[DFT-r2SCAN] quasi-skutterudite Sn13Rh4Ca3, Pb_Sn (12-fold site), 1/26 substitution: a-axis length = 9.762 angstrom, average distance from the dopant site to its 12 nearest neighbors = 3.396 angstrom, volume change per atom = 0.143 %
[PBE+D3(BJ)] ordered NbMoS0.5Se3.5 (P3m1), Te_Se (site 5 of 7), 1/21 substitution: a-axis length = 3.344 angstrom, unit-cell parameter c = 25.17 angstrom, average distance from the dopant site to its 3 nearest neighbors = 2.713 angstrom, volume change per atom = 0.880 %
[DFT-PBEsol] Zn3Eu (Fm-3m): a-axis length = 6.624 angstrom, density = 7.956 g/cm3, mean nearest-neighbour (NN) spacing = 2.868 angstrom, shortest interatomic distance = 2.868 angstrom
[DFT-PBE] AlAgSe2 (I2_12_12_1), Hg_Ag, -1.5% biaxial strain in the (100) plane, 1/8 doping: a-axis length = 5.938 angstrom, b lattice parameter = 6.230 angstrom, unit-cell parameter c = 10.96 angstrom, average distance from the dopant site to its 4 nearest neighbors = 2.819 angstrom, volume change per atom = 1.411 %
[DFT (LDA)] Al3InC3 (P-6m2), N_C (5-fold site), x_N = 16.7%: a-axis length = 3.348 angstrom, unit-cell parameter c = 9.302 angstrom, average distance from the dopant site to its 5 nearest neighbors = 2.023 angstrom, volume change per atom = -2.696 %
[DFT-r2SCAN] GeSi9 (R3m), Ga substituting for Si (site 5 of 9), 1 in 36: a-axis length = 3.863 angstrom, unit-cell parameter c = 47.42 angstrom, average distance from the dopant site to its 4 nearest neighbors = 2.394 angstrom, volume change per atom = 0.363 %
[DFT-PBE] β-RuP4 (P-1): a-axis length = 4.741 angstrom, b lattice parameter = 7.196 angstrom, unit-cell parameter c = 7.575 angstrom, density = 4.743 g/cm3, mean nearest-neighbour (NN) spacing = 2.223 angstrom, shortest interatomic distance = 2.171 angstrom; vs lab value: a = 4.713 Å (diffraction, on the paper's own axes), density 4.84 g/cm³ (h (triclinic), 298 K, X-ray density)
[DFT-PBEsol] cubic Mn3Ga (Fm-3m) (remark: not the ground state): a-axis length = 5.650 angstrom, density = 8.639 g/cm3, mean nearest-neighbour (NN) spacing = 2.446 angstrom, shortest interatomic distance = 2.446 angstrom; vs lab value: Mn3Ga (D0_3, Fm-3m): a = 5.91 Å (cubic, out-of-plane parameter, film on V (001)); Mn3Ga (tetragonal, I4/mmm): density 7184 kg/m³ (300 K, from X-ray cell)
[DFT-r2SCAN] La3YO6 (Pm), F substituting for O (site 6 of 6), 8.33% F: a-axis length = 5.959 angstrom, b lattice parameter = 3.970 angstrom, unit-cell parameter c = 6.697 angstrom, volume change per atom = 0.947 %
[r2SCAN+D3(BJ)] α-Sb2Te3: a-axis length = 4.280 angstrom, unit-cell parameter c = 30.95 angstrom, density = 6.355 g/cm3, mean nearest-neighbour (NN) spacing = 3.030 angstrom, mean interlayer spacing ⟨d⟩ = 10.32 angstrom; vs lab value: a = 4.25, c = 30.4 Å (tetradymite type, hexagonal axes), density 6.44 g/cm³ (298 K)
[DFT-PBE] Co3Sn2S2 (R-3m), Ge substituting for Sn (6-fold site), 1 in 8: a-axis length = 5.385 angstrom, unit-cell parameter c = 13.01 angstrom, average distance from the dopant site to its 6 nearest neighbors = 2.577 angstrom, volume change per atom = -1.258 %
[DFT-PBEsol] AgAu (R-3m): a-axis length = 2.881 angstrom, unit-cell parameter c = 14.01 angstrom, density = 15.08 g/cm3, mean nearest-neighbour (NN) spacing = 2.867 angstrom, shortest interatomic distance = 2.867 angstrom